{"compound": "C10H4N4S4", "space_group": "P21/c, no. 14", "method": "DFT (LDA)", "calculated direct band gap [eV]": 1.793, "lab value": "optical gap 2.61 eV (powder, diffuse reflectance)"}
{"compound": "Ga4Al2AsSb5", "space_group": "C2, no. 5", "system": "-1% biaxial strain in the (001) plane", "method": "DFT-HSE06", "calculated direct band gap [eV]": 1.181, "hole effective mass mh* harmonically averaged over directions [mₑ]": 0.143, "strain-induced change in total energy [meV atom⁻¹]": 2.103, "mean biaxial stress (tension positive) [GPa]": -1.155}
{"compound": "CsTaAs2O8", "space_group": "C2/m", "system": "+1% biaxial strain in the (010) plane, other dimensions held", "method": "LC-ωPBE", "calculated direct band gap [eV]": 10.86}
{"compound": "Ba2Bi2O7", "space_group": "C2/m", "system": "-3.6% biaxial strain in the (010) plane", "method": "evGW0@r²SCAN", "calculated direct band gap [eV]": 3.469}